DFT results

InGaN2 (R3m), at 4 GPa | DFT-PBEsol | calculated direct gap E$_{g}$,dir 0.295 eV; vs measured: In0.5Ga0.5N (alloy, wurtzite, P63mc): band gap 1.75 eV (film, 295 K, optical absorption)
monoclinic ScPO$_{4}$ (P2$_{1}$/c, monoclinic) | DSH | calculated energy gap 6.3 eV; vs measured: ScPO4 (I41/amd): optical gap 7.5 eV (powder, exciton peak in VUV luminescence excitation spectrum)
monoclinic Cs$_{2}$NiPdCoS$_{4}$ (C2/m, monoclinic) | N12 | maximum local spin moment 0.875 μB | mixing energy relative to Cs$_{2}$Pd$_{2}$CoS$_{4}$ and Cs$_{2}$Ni$_{2}$CoS$_{4}$ in the Fmmm structure 0.672 meV per atom
rhombohedral SrIn$_{2}$P$_{2}$ (R$\bar{3}$m, rhombohedral) | DFT-PBEsol (remark: doubtful: the gap is so narrow that the bands may be inverted) | reciprocal of the direction-averaged inverse hole effective mass 0.070 mₑ
W4Cu (I4/m) | DFT-PBEsol | calculated energy gap 0.0 eV
Ca3InO (Pm-3m), at 4 GPa | DFT-r2SCAN | intrinsic resistivity at 300 K 37 μΩ·cm
cubic HfTiIr$_{6}$ (Fm$\bar{3}$m, cubic) | DFT-HSE06 | B$_{0}$ 320 GPa
tetragonal Ta$_{2}$VMo$_{3}$ (P4/mmm, tetragonal), constrained to the Ta$_{2}$NbMo$_{3}$ lattice | r2SCAN-L | DOS within ~0.2 eV of E$_{F}$ 0.855 states/eV per atom
trigonal CrHfAs$_{2}$ (P$\bar{3}$m1, trigonal), (0001) in-plane biaxial strain of +2% | HSEsol | DOS within ~0.4 eV of E$_{F}$ 0.349 states/eV per atom | maximum local spin moment 3.333 μB | E$_{strained}$ − E$_{unstrained}$ 8.649 meV per atom | average in-plane stress (σ$_{xx}$ + σ$_{yy}$)/2 (tensile > 0) 3.793 GPa
tetragonal Mg$_{3}$Y$_{2}$Hf (P4/mmm, tetragonal) | DFT-r2SCAN | ρλ product along [001] 42.40 10⁻¹⁶ Ω m²
rhombohedral Mg$_{2}$Zn$_{2}$S$_{3}$Te (R3m, rhombohedral), (0001) in-plane biaxial strain of +0.75% | SevenNet-l3i5 (machine-learned potential) (remark: without LO-TO splitting) | highest optical phonon frequency at Γ 351 1/cm
monoclinic Cd$_{2}$Si$_{2}$PSbAs$_{2}$ (C2, monoclinic) | DFT-HSE06 | formation energy from the elements -0.2 eV per atom